Task: estimate the HSEsol result for tetragonal AgCu2I4 [No. 111] (biaxially strained by +2% in the (110) plane).
Answer: calculated band gap 0.00 eV

Q: What does r2SCAN give for Na2CO3 [P63/mmc] (-0.5% biaxial strain in the (0001) plane)?
A: The calculated band gap is 3.97 eV.

Task: estimate the LDA result for trigonal NiPt4Al5 [No. 156] (remark: doubtful: it includes the strain energy of another functional's geometry).
Answer: formation energy -0.48 eV atom⁻¹

Q: What does mBEEF give for tetragonal MgBeSi2As4 [No. 82]?
A: The m_h* (harmonic average over directions) is 0.291 m_0.

Task: estimate the r2SCAN result for rhombohedral In2Al5As6Bi [No. 160].
Answer: cell volume per atom 25.5 Å³/atom

Task: estimate the HSE06 result for orthorhombic NaInTe [No. 63] (remark: doubtful: it includes the strain energy of another functional's geometry).
Answer: formation energy -0.68 eV atom⁻¹

Task: estimate the PBEsol result for rhombohedral LiNaPb2Cl6 [No. 146] (R3-ordered, unlike-pair fraction 12%).
Answer: formation energy -1.42 eV atom⁻¹

Task: estimate the PBEsol result for Nb6Cr5Ni [Immm].
Answer: minimum optical phonon frequency ω_min at the Γ point (imaginary modes negative) 121.4 1/cm

Q: What does r2SCAN give for rhombohedral Na2CrO4 [No. 148] (biaxially strained by +1% in the (0001) plane)?
A: The strain perpendicular to the (0001) plane is -0.475 %.

Q: What does r2SCAN+rVV10 give for monoclinic Mg8TiSi3O16 [No. 6] (remark: doubtful: it includes the strain energy of another functional's geometry)?
A: The formation energy is -3.17 eV atom⁻¹.

Q: What does PBEsol+D3(BJ) give for trigonal Ca2PbI6 [No. 162]?
A: The calculated band gap is 3.10 eV.

Q: What does r2SCAN give for 36H-SiC?
A: The cell volume per atom is 10.3 Å³/atom.
In experiments on SiC (P3m1), the volume is 10.33 Å³/atom (diffraction).

Q: What does r2SCAN give for monoclinic InGa2AlP2N2 [No. 3]?
A: The cell volume per atom is 16.4 Å³/atom.

Task: estimate the PBEsol result for trigonal Fe3Co2Pd [No. 164].
Answer: cell volume per atom 11.8 Å³/atom

Task: estimate the r2SCAN result for HfNbV2N4 [P4/mmm].
Answer: calculated density 8.608 g cm⁻³, average nearest-neighbor distance 2.157 Å, length of lattice vector a 3.083 Å, c-axis length 8.715 Å and ⟨d_NN⟩ (Hf site, 6-fold coordination) 2.181 Å

Q: What does r2SCAN0 give for rhombohedral LuSc3O6 [No. 148]?
A: The calculated smallest valence-to-conduction band gap at the same k-point is 7.070 eV and the median optical transition energy is 11.24 eV.